{"compound": "monoclinic W2SeTe3", "space_group": "P2_1/m", "method": "rev-vdW-DF2", "energy of formation [eV/atom]": -0.18}
{"compound": "orthorhombic NbGaO4", "space_group": "Cmmm", "method": "DFT-r2SCAN", "remark": "doubtful: it includes the strain energy of another functional's geometry", "energy of formation [eV/atom]": -2.53}
{"compound": "hexagonal BP", "space_group": "P-6m2", "experiment": "BP (F-43m): formation enthalpy -115.5 kJ/mol (298 K, fluorine combustion calorimetry)", "method": "rVV10", "energy of formation [eV/atom]": -0.07}
{"compound": "B27 TiSi", "experiment": "formation enthalpy -39.2 kcal/mol (orthorhombic)", "method": "PET-MAD-S 1.6 (machine-learned potential)", "energy of formation [eV/atom]": -0.80}
{"compound": "rhombohedral YScO3", "space_group": "R-3c", "method": "SevenNet-l3i5 (machine-learned potential)", "energy of formation [eV/atom]": -3.29}
{"compound": "M'-type TaYO4", "experiment": "formation enthalpy -2067 kJ/mol (M' monoclinic, powder, 298 K, oxide melt solution calorimetry with literature oxide enthalpies)", "method": "DFT-PBE", "energy of formation [eV/atom]": -3.32}
{"compound": "tetragonal FePt2Co", "space_group": "P4/mmm", "method": "PET-OMat-S (machine-learned potential)", "energy of formation [eV/atom]": -0.19}
{"compound": "CuZn3O4", "space_group": "P3m1", "method": "DFT (LDA)", "remark": "doubtful: it includes the strain energy of another functional's geometry", "energy of formation [eV/atom]": -1.40}
{"compound": "rocksalt AlN", "experiment": "AlN (P63mc): formation enthalpy -76.5 kcal/mol (298 K)", "method": "DFT-PBEsol", "energy of formation [eV/atom]": -1.35}
{"compound": "monoclinic SnGeBi2Te5", "space_group": "Cm", "method": "DFT-r2SCAN", "remark": "doubtful: it includes the strain energy of another functional's geometry", "energy of formation [eV/atom]": -0.15}
{"compound": "B11 ZrAg", "space_group": "P4/nmm", "method": "DFT (LDA)", "energy of formation [eV/atom]": -0.18}
{"compound": "trigonal NaPSeTe", "space_group": "P3m1", "method": "DFT-PBEsol", "energy of formation [eV/atom]": -0.09}